First-principles data

Sc4COCl4, sheet, +0.75% biaxial strain in its plane
functional: PET-MAD-S 1.6 (machine-learned potential)
strain-induced change in total energy: 1.065 meV per atom
average in-plane stress σ_2D (+ tensile, − compressive): 1.156 N/m

tetragonal Si2GeC [P-4m2], -1.6% axial strain in the [110] direction
functional: GFN1-xTB (tight binding)
calculated electronic band gap: 0.00 eV

Mg3ZnO4 [Pm-3m], +1% uniaxial strain along [110], other dimensions held
functional: GGA-PBE
min. optical phonon freq. at Γ (imag. as negative): 174.2 1/cm
average electronic part of the relative permittivity: 3.747
n_∞ (orientational average): 1.936

epsilon-Ti2N [P42/mnm], +3% uniaxial strain along [100]
functional: GGA-PBE
average volume per atom: 12.5 Å³ per atom
expt.: unstrained Ti2N (P42/mnm): volume = 12.37 Å³/atom (diffraction)

ZrTiBi2Br2, two-dimensional crystal
functional: revPBE
mean density of states in a window of roughly ±0.2 eV centred on E_F: 0.637 states/eV per atom
spin polarisation near the Fermi level: 11.41 %
maximum local spin moment: 0.325 μB

orthorhombic Ta2NbSi6 [C222]
functional: PET-OMat-S (machine-learned potential)
average volume per atom: 14.7 Å³ per atom

rhombohedral Pt2CoPdSi8 [R-3m]
functional: GGA-PBE
average volume per atom: 15.4 Å³ per atom

rhombohedral In2Al3As5 [R3m]
functional: LAK
electron effective mass m*: 0.10 mₑ

Pd [Fm-3m]
functional: GGA-PBEsol
theoretical density: 12.12 g cm⁻³
mean distance to the closest neighbouring atom: 2.742 angstrom
length of lattice vector a: 3.878 angstrom
mean distance d_avg of the 12 nearest atoms from the Pd site: 2.742 angstrom
expt.: density = 12.02 g/cm³ (at STP), a = 3.88 Å

trigonal Hg3Zn5Se8 [P3m1]
functional: Stillinger-Weber (force field)
G_VRH: 24.03 GPa
Hill-averaged Young's modulus: 63.68 GPa
single-crystal elastic constant C11: 103.9 GPa
single-crystal elastic constant C12: 48.11 GPa
single-crystal elastic constant C13: 39.25 GPa
single-crystal elastic constant C33: 88.43 GPa

tetragonal Rb2Sn2H5Br [P4/mmm]
functional: PBE+D3
average volume per atom: 22.0 Å³ per atom

trigonal TaSi5C6 [P31m]
functional: r2SCAN meta-GGA
calculated electronic band gap: 0.00 eV

Cd6ZnS7 [I-4m2]
functional: r2SCAN meta-GGA
remark: doubtful: it includes the strain energy of another functional's geometry
E_f: -0.80 eV per atom

orthorhombic Ga6AlSb7 [Imm2], at 3 GPa
functional: r2SCAN meta-GGA
electron effective mass m*: 0.14 mₑ

cubic Ag3Al [Fm-3m]
functional: SevenNet-l3i5 (machine-learned potential)
E_f: -0.04 eV per atom

Na2MnNiO4 [I-4m2]
functional: GGA-PBEsol
total magnetic moment per atom: 0.41 Bohr magnetons per atom

monoclinic VPtTe4 [P2/m]
functional: GGA-PBEsol
shortest bond length from Pt to its first coordination sphere: 2.665 angstrom
distance from platinum to the furthest atom in its first coordination sphere: 2.727 angstrom

BiRuAl2O6 [R3]
functional: SevenNet-l3i5 (machine-learned potential)
remark: without LO-TO splitting
top zone-centre optical mode: 645 1/cm

trigonal LiZnMnF6 [P321]
functional: PBE+U
length of lattice vector a: 8.818 angstrom
unit cell dimension c: 4.647 angstrom

monoclinic MnHfNb2O8 [P2]
functional: PBE+U
length of lattice vector a: 4.880 angstrom
b: 5.840 angstrom
unit cell dimension c: 5.174 angstrom
interaxial angle β in the conventional cell: 91.00 degrees

tetragonal Ag9InSnSb [P4mm]
functional: GGA-PBEsol
remark: doubtful: it includes the strain energy of another functional's geometry
E_f: 0.00 eV per atom

orthorhombic Ca5Cr2Sb6 [Pbam]
functional: GGA-PBE
E_f: -0.57 eV per atom

tetragonal Co4FePt3 [I4/mmm]
functional: GGA-PBE
remark: doubtful
spin polarisation near the Fermi level: -73.55 %

SnGeSe2 [R-3m], +1.8% shear strain between [11-20] and [1-100]
functional: rev-vdW-DF2
remark: doubtful: the gap is so narrow that the bands may be crossed or inverted
calculated direct gap E_g,dir: 0.019 eV

monoclinic BaCaGa2Bi2 [P2/m]
functional: PET-MAD-S 1.6 (machine-learned potential)
min. optical phonon freq. at Γ (imag. as negative): 36.18 1/cm

monoclinic Ta4Co6RuCu [Cm]
functional: r2SCAN meta-GGA
mean density of states in a window of roughly ±0.4 eV centred on E_F: 1.022 states/eV per atom
spin polarisation near the Fermi level: -7.90 %
maximum local spin moment: 1.589 μB

trigonal Ga2PSb [P3m1]
functional: GGA-PBE
theoretical density: 4.801 g cm⁻³
mean distance to the closest neighbouring atom: 2.470 angstrom
length of lattice vector a: 4.131 angstrom
unit cell dimension c: 6.836 angstrom
mean distance d_avg of the 4 nearest atoms from the Ga site: 2.545 angstrom

cubic calcium ruthenium trioxide [Pm-3m]
functional: GGA-PBE
remark: not the ground state
mean density of states in a window of roughly ±0.2 eV centred on E_F: 0.386 states/eV per atom
spin polarisation near the Fermi level: -12.08 %
maximum local spin moment: 1.089 μB

MoSSe, sheet
functional: GGA-PBE
remark: doubtful
ionization energy: 6.03 eV

cubic Mn3RhN [Pm-3m]
functional: r2SCAN meta-GGA
remark: without LO-TO splitting
top zone-centre optical mode: 583 1/cm

cubic SrLaZnSbO6 [F-43m]
functional: PBEsol+U
remark: without LO-TO splitting
top zone-centre optical mode: 782 1/cm

rhombohedral PbMgZr2O6 [R3m]
functional: GGA-PBEsol
calculated direct gap E_g,dir: 2.704 eV